Computed values

* monoclinic HgCdSe₂ (space group No. 8), (010) surface plane, 4.3 Å film: HISS (remark: doubtful: it includes the strain energy of another functional's geometry) surface formation energy 0.22 J/m2
* tetragonal Bi₅SnIn₂Ni₄ (space group No. 111): GGA-PBEsol bulk modulus B0 83 GPa
* rhombohedral PdBaGe₂ (space group No. 166), (112̄0) surface plane, 8.6 Å film: HSE06 work function Φ 3.21 eV
* rhombohedral Ni₃PdCo₃ (space group No. 146), neutral palladium monovacancy, 28-atom cell, from the pure elements: r²SCAN energy of formation 1.64 eV
* KRhF6, (11-20) film, about 8 Å thick: r²SCAN ionisation energy 8.21 eV
* cubic Ni₆Sc₂B (space group No. 225): LDA DOS within ~0.2 eV of EF 0.702 states/eV per atom
* PtSbSe (space group P3m1), Ge substituting for Sb, 1 in 9: GGA-PBEsol substitution energy 0.51 eV
* shandite-type Tl₂Pd₃S₂, neutral antisite sulfur on the thallium sublattice (6-fold site), 28-atom cell, from the pure elements: GGA-PBEsol energy of formation 1.28 eV
* cubic InLaMgSr (space group No. 216), (110) surface plane, 11.2 Å film: HSE06 DOS within ~0.2 eV of EF 0.689 states/eV per atom
* orthorhombic CuZr₂P (space group No. 38): HSE06 DOS within ~0.4 eV of EF 0.447 states/eV per atom
* monoclinic NbLiO₃ (space group No. 6), oxygen-site phosphorus (2-fold site), 1 in 18: N12 total spin magnetic moment of the cell 1.001 μ_B, maximum local spin moment 0.324 μ_B
* BaCu2O4 (space group I41/a): HSE06 computed widest gap in the density of states around EF 2.163 eV, computed energy gap between occupied and unoccupied states 2.163 eV
* rhombohedral GaHf₂N (space group No. 166), hafnium-site tantalum, 1 in 14: r²SCAN substitution energy 1.14 eV
* trigonal Nb₂C (space group No. 164), niobium-site ruthenium, 1 in 18: SCAN+rVV10 (remark: doubtful: it includes the strain energy of another functional's geometry) substitution energy 1.26 eV
* tetragonal Cu₃SbSe₄ (space group No. 121), antimony-site iridium, 1 in 4: r²SCAN substitution energy 0.72 eV
* monoclinic Al₂Ga₃N₂Sb₃ (space group No. 8), (010) surface plane, 7.7 Å film: GGA-PBEsol ionisation energy 4.80 eV
* tetragonal ZrRb₂Cl₄Br₂ (space group No. 87), (101) surface plane, 17.9 Å film: HSE12 computed band gap 5.00 eV [experiment: bulk ZrRb2Cl4Br2 (alloy, Fm-3m): optical gap = 3.78 eV (optical band gap)]
* Nb5GaSn2 (space group C2/c), (100) surface, 10.6 Å film: rev-vdW-DF2 work function Φ 4.51 eV
* hexagonal CuKTe (space group No. 194), copper-site lead, 1 in 8: r2SCAN+rVV10 (remark: doubtful: the moment doesn't fit the electron count, so bands are partly filled on this k-mesh) total spin magnetic moment of the cell 0.667 μ_B, maximum local spin moment 0.197 μ_B
* tetragonal InZnAgTi (space group No. 99), (110) surface plane, 6.3 Å film: GGA-PBEsol DOS within ~0.2 eV of EF 0.870 states/eV per atom
* Hf2CoNi6, (001) film, about 12 Å thick (on the ordered crystal's own axes), with Pd for the outermost Ni: r²SCAN DOS within ~0.2 eV of EF 0.777 states/eV per atom, spin polarization near the Fermi level -24.15 %, maximum local spin moment 1.452 μ_B
* monoclinic Si₃CGe₂ (space group No. 8): LDA DOS within ~0.4 eV of EF 0.061 states/eV per atom
* monoclinic AlSb (space group No. 8): GGA-PBEsol (remark: doubtful) DOS within ~0.2 eV of EF 0.295 states/eV per atom
* trigonal Ga₆RhSr₂ (space group No. 164), (101̄0) surface plane, 5.2 Å film: PBEsol+DMFT computed band gap 0.00 eV
* rhombohedral Y₄SeS₂ (space group No. 166), (101̄1) surface plane, 16.6 Å film: GGA-PBEsol work function Φ 3.54 eV
* rhombohedral BeCsBr₃ (space group No. 160), neutral copper interstitial, 35-atom cell, from the pure elements: GGA-PBEsol energy of formation 2.62 eV
* orthorhombic ZnMgTe₂ (space group No. 33): HSE06 computed band gap 2.74 eV
* antifluorite Li₂S, lithium-site zinc, 1 in 32: LAK (remark: doubtful: the moment doesn't fit the electron count, so bands are partly filled on this k-mesh) total spin magnetic moment of the cell 0.778 μ_B, maximum local spin moment 0.128 μ_B
* monoclinic NbLaO₄ (space group No. 4), neutral lanthanum monovacancy, 24-atom cell: LDA total spin magnetic moment of the cell 3 μ_B, maximum local spin moment 0.570 μ_B
* tetragonal PdCs₃H₅ (space group No. 127), neutral cesium monovacancy (10-fold site), 36-atom cell, from the pure elements: r2SCAN+rVV10 (remark: doubtful: it includes the strain energy of another functional's geometry) energy of formation 3.39 eV
* tetragonal BiCuAu₅ (space group No. 123), bismuth-site silver, 1 in 4: PET-OMat-S (machine-learned potential) substitution energy 0.09 eV
* MgPtIn (space group I4mm): GGA-PBEsol DOS within ~0.2 eV of EF 0.298 states/eV per atom, avg. Fermi velocity vF 8.671 10⁵ m/s